Computed values

DFT (r2SCAN) gives FeGaRhZr [F-43m, cubic] (at 12 GPa) (remark: doubtful: the gap is so narrow that the bands may be crossed or inverted) a theoretical direct gap E_g,dir of 0.052 eV.

hybrid DFT (HSE06) gives Si3Sn [R-3m, rhombohedral] (under biaxial strain of +3% in the (0001) plane) a theoretical direct gap E_g,dir of 0.549 eV.

DFT-PBEsol predicts that GeSi5 [I-4m2, tetragonal] (at 1 GPa) has a theoretical direct gap E_g,dir of 0.463 eV.

hybrid DFT (HSE06) predicts that Hg2S5Zn3 [R3m, rhombohedral] has a theoretical direct gap E_g,dir of 1.563 eV.

hybrid DFT (HSE06) predicts that LaNaO6Sn2 [R3, rhombohedral] has a theoretical direct gap E_g,dir of 4.083 eV and a harmonic mean of the directional hole effective masses of 1.598 m_e.

SG4 predicts that RbCaSbI6 [P312] (+1.5% biaxial strain in the (0001) plane, other dimensions held) has a theoretical direct gap E_g,dir of 2.697 eV.

HISS gives zirconium chloride [I-42m, tetragonal] a theoretical direct gap E_g,dir of 6.616 eV.

DFT (r2SCAN) predicts that SrCd2O3 [Immm] has a theoretical direct gap E_g,dir of 1.142 eV.

HSEsol gives Mg3O4Zn [Pm-3m, cubic] (at 15 GPa) a theoretical direct gap E_g,dir of 5.945 eV.

GLLB-SC gives Sc2S2Te [Immm] (+3% biaxial strain in the (100) plane) a theoretical direct gap E_g,dir of 2.300 eV.

hybrid DFT (HSE06) gives Cl4Cu2Zn [I-42m, tetragonal] a theoretical direct gap E_g,dir of 3.135 eV and a harmonic mean of the directional hole effective masses of 1.699 m_e.

hybrid DFT (HSE06) gives GeO4Si [I41md, tetragonal] (+1% [110] uniaxial strain) a theoretical direct gap E_g,dir of 5.260 eV.

In the lab, MgZnO2 (alloy, P63mc) shows a band gap of 4.5 eV (film). DFT (LDA) predicts that MgZnO2 [R-3m] (+1.6% uniaxial strain along [0001]) has a theoretical direct gap E_g,dir of 2.174 eV.

HSE12s predicts that KNaNb2O6 [R3m] has a theoretical direct gap E_g,dir of 3.906 eV.

r2SCAN+D3(BJ)-ATM predicts that Br3CsPd [C2/m, monoclinic] (biaxially strained by +4.5% in the (100) plane, cell otherwise fixed) has a theoretical direct gap E_g,dir of 1.492 eV.

hybrid DFT (HSE06) predicts that Be5CaP4 [P-3m1, trigonal] has a theoretical direct gap E_g,dir of 2.159 eV and a harmonic mean of the directional hole effective masses of 0.429 m_e.

evGW0@PBEsol gives AlGaN2 [Pmmn, orthorhombic] (under biaxial strain of -1% in the (100) plane) a theoretical direct gap E_g,dir of 3.929 eV.

r2SCAN0 gives CdMg2S2Se [Imm2] a theoretical direct gap E_g,dir of 3.981 eV.

DD-r2SCANH+SOC gives CsFH2Sr [P4/mmm, tetragonal] a theoretical direct gap E_g,dir of 5.454 eV.

As measured, GaP (P63mc) has a band gap of 2.19 eV (nanostructure, film, 10 K, photoluminescence excitation). hybrid DFT (HSE06) predicts that wurtzite gallium monophosphide [P63mc, hexagonal] has a theoretical direct gap E_g,dir of 2.198 eV.

GLLB-SC gives MgCd3Hg2S6 [P3m1] a theoretical direct gap E_g,dir of 1.304 eV.

RS-DDH gives STeW [R3m, rhombohedral] (at 3 GPa) a theoretical direct gap E_g,dir of 1.835 eV.

hybrid DFT (HSE06) gives AlNaSe2 [C2, monoclinic] (uniaxial ε_[010] = +2.4%, ε_⊥ = 0) a theoretical direct gap E_g,dir of 3.746 eV.

hybrid DFT (HSE06) gives B2NP [I-42d, tetragonal] (uniaxial ε_[100] = +2%, ε_⊥ = 0) a theoretical direct gap E_g,dir of 3.191 eV.

PBEsol0 gives In2N4ZnZr [I-4, tetragonal] (fixed ZnSc2ZrN4 cell) a theoretical direct gap E_g,dir of 3.710 eV.

hybrid DFT (HSE06) predicts that Na2O6TeTi [R-3, rhombohedral] has a theoretical direct gap E_g,dir of 3.817 eV.

hybrid DFT (HSE06) gives rubidium dibromoiodate [R-3m, rhombohedral] (fixed KIBr2 cell) a theoretical direct gap E_g,dir of 3.151 eV.

Experiment gives unstrained SiC (3C, F-43m) a smallest direct gap of 5.8 eV (X5v-X1c critical point transition, assigned with band calculation, reflectivity). hybrid DFT (HSE06) gives 2H-carborundum (+3% shear deformation between [1-100] and [0001]) a theoretical direct gap E_g,dir of 5.117 eV.

vdW-DF3-opt2 gives Ge3S5Se [Cm, monoclinic] (under biaxial strain of +1% in the (001) plane) (remark: doubtful: the gap is so narrow that the bands may be crossed or inverted) a theoretical direct gap E_g,dir of 0.177 eV.

Measurements on unstrained PbTe (rocksalt, Fm-3m) find a smallest direct gap of 0.32 eV (300 K, direct). hybrid DFT (HSE06) predicts that lead monotelluride [P63/mmc, hexagonal] (under biaxial strain of -2.4% in the (11-20) plane) (remark: doubtful: the gap is so narrow that the bands may be crossed or inverted) has a theoretical direct gap E_g,dir of 0.324 eV.

In the lab, unstrained InSb (zinc blende, F-43m) shows a band gap of 0.24 eV. HISS+SOC predicts that zinc-blende indium monoantimonide [F-43m, cubic] (uniaxial ε_[110] = +3.6%, ε_⊥ = 0) has a theoretical direct gap E_g,dir of 0.203 eV, a strain energy per atom of 13.40 meV atom⁻¹ and a σ_uniaxial (tensile > 0) of 3.258 GPa.

DD-r2SCANH predicts that HfO4Sn [C2/c, monoclinic] (under biaxial strain of +0.75% in the (100) plane) has a theoretical direct gap E_g,dir of 5.843 eV.